{"compound": "CsYCdTe3", "space_group": "R3m", "method": "HSE06 hybrid DFT", "calculated VBM–CBM gap [eV]": 2.08}
{"compound": "Hf2Br6Cl", "space_group": "C2/m", "method": "HSE06 hybrid DFT", "calculated VBM–CBM gap [eV]": 1.13}
{"compound": "Y3BiSe2S4", "space_group": "P2_1/m", "method": "HSE06 hybrid DFT", "calculated VBM–CBM gap [eV]": 2.53}
{"compound": "SrZrN2", "space_group": "R-3m", "system": "start: r²SCAN", "method": "GW (G0W0@r²SCAN)", "calculated VBM–CBM gap [eV]": 1.15}
{"compound": "NaNi2H3S2O10", "space_group": "C2/m", "method": "r²SCAN+U", "calculated VBM–CBM gap [eV]": 3.80}
{"compound": "KAlTe2", "space_group": "I-42d", "method": "HSEsol", "calculated VBM–CBM gap [eV]": 2.99}
{"compound": "K2Cr2HAsO10", "space_group": "P3_1", "method": "HSE06 hybrid DFT", "calculated VBM–CBM gap [eV]": 4.40}
{"compound": "lithium orthoborate", "space_group": "P2/c", "method": "HSE06 hybrid DFT", "calculated VBM–CBM gap [eV]": 7.00}
{"compound": "potassium calcium fluoride", "space_group": "R3c", "method": "HSE06 hybrid DFT", "calculated VBM–CBM gap [eV]": 8.88, "measured": "KCaF3 (Pnma): band gap = 10.86 eV"}
{"compound": "Fe2O(AsO4)", "space_group": "I4_1md", "method": "r2SCAN meta-GGA", "calculated VBM–CBM gap [eV]": 0.35}
{"compound": "rutile nickel fluoride", "method": "DFT (PBE)", "calculated VBM–CBM gap [eV]": 1.34, "measured": "band gap = 9.0 eV"}
{"compound": "LaPtAs", "space_group": "P6_3/mmc", "method": "r²SCAN+rVV10", "calculated VBM–CBM gap [eV]": 0.00}
{"compound": "vacancy-ordered double perovskite Cs2PtBr6", "space_group": "Fm-3m", "method": "HSEsol", "calculated VBM–CBM gap [eV]": 2.43, "measured": "optical gap = 1.88 eV (powder)"}
{"compound": "LiCuNbBr7", "space_group": "C2", "method": "HSE06 hybrid DFT", "calculated VBM–CBM gap [eV]": 0.99}
{"compound": "beta-cristobalite aluminum phosphate", "space_group": "F-43m", "method": "DD-r²SCANH", "calculated VBM–CBM gap [eV]": 10.57, "measured": "AlPO4 (phase not stated): optical gap = 8.1 eV"}
{"compound": "Ba7O2(O2)5", "space_group": "Cmcm", "method": "HSE06 hybrid DFT", "calculated VBM–CBM gap [eV]": 3.17}
{"compound": "Lu2SbO3Br3", "space_group": "P-3m1", "method": "HSE06 hybrid DFT", "calculated VBM–CBM gap [eV]": 2.50}
{"compound": "NaCaPt2Cd", "space_group": "Pmmn", "method": "r2SCAN meta-GGA", "calculated VBM–CBM gap [eV]": 0.00}
{"compound": "LiMnTiBr6", "space_group": "P-1", "method": "r²SCAN+U+rVV10", "calculated VBM–CBM gap [eV]": 1.77}
{"compound": "Ba2SiOS3", "space_group": "P2_1/m", "method": "DFT (PBE)", "calculated VBM–CBM gap [eV]": 2.87}
{"compound": "NaFeS2", "space_group": "I-42d", "method": "DFT (PBE)", "calculated VBM–CBM gap [eV]": 0.43}
{"compound": "CaNi3Pt2", "space_group": "P6/mmm", "method": "r2SCAN meta-GGA", "calculated VBM–CBM gap [eV]": 0.00}
{"compound": "ScNiGe", "space_group": "Pnma", "method": "r2SCAN meta-GGA", "calculated VBM–CBM gap [eV]": 0.00}
{"compound": "PbCdOCl2", "space_group": "P21/c", "method": "r2SCAN meta-GGA", "calculated VBM–CBM gap [eV]": 3.78}